Calculations on Cu2InGa3Te8 (space group F222) with DFT (PBEsol) yield an average volume per atom of 29.2 Å^3/atom.
Calculations on V2Se3SN6Cl4 (space group P1) with r2SCAN+D3(BJ) yield an average volume per atom of 18.9 Å^3/atom.
With PET-OMat-S (machine-learned potential), we obtain for Co3CuAu4In4 (space group P2/m) an average volume per atom of 19.1 Å^3/atom.
Calculations on SrZrO3 (space group Imma) with vdW-DF-cx yield an average volume per atom of 13.9 Å^3/atom. Experimentally, SrZrO3 (Pnma) has a volume of 13.79 Å³/atom (diffraction).
With MACE-MPA-0 (machine-learned potential), we obtain for Ni3PdCu2Sn2 (space group Pn-3m) an average volume per atom of 14.0 Å^3/atom.
With rigid-ion Morse (force field), we obtain for MgZn3Ge2Si2O12 (space group P1) an average volume per atom of 11.8 Å^3/atom.
With rVV10, we obtain for NbPt3S8 (space group P-3m1) an average volume per atom of 20.0 Å^3/atom.
Calculations on CaNi4Sb2 (space group I4/mcm) with SevenNet-l3i5 (machine-learned potential) yield an average volume per atom of 16.5 Å^3/atom.
With DFT (PBEsol), we obtain for LiNbO3-type MgSnO3 an average volume per atom of 11.2 Å^3/atom.
Calculations on KNbO3 (space group Pm-3m) with DFT (PBEsol) yield an average volume per atom of 12.7 Å^3/atom. When KNbO3 (P4mm) is measured, the volume is 12.98 Å³/atom (diffraction).
Calculations on PbO (space group Pnma) with vdW-DF yield an average volume per atom of 21.6 Å^3/atom. In the lab, PbO (P4/nmm) shows a volume of 19.65 Å³/atom (30 K, diffraction).
Calculations on InCu5Ga2 (space group I4/mmm) with DFT (PBEsol) yield an average volume per atom of 13.4 Å^3/atom.
With PET-OMat-S (machine-learned potential), we obtain for Cu2Sb-type MnAlGe (space group P4/nmm) an average volume per atom of 14.9 Å^3/atom. When MnAlGe (P4/nmm) is measured, the volume is 15.15 Å³/atom (diffraction).
Calculations on MnCoFe6Pt2Ni6 (space group Cm) with SevenNet-0 (machine-learned potential) yield an average volume per atom of 11.8 Å^3/atom.
Calculations on K4NaAt5 (space group R-3m) with DFT (PBEsol) yield an average volume per atom of 44.1 Å^3/atom.
Calculations on ZrNiSi2 (space group Cmcm) with DFT (r2SCAN) yield an average volume per atom of 14.5 Å^3/atom.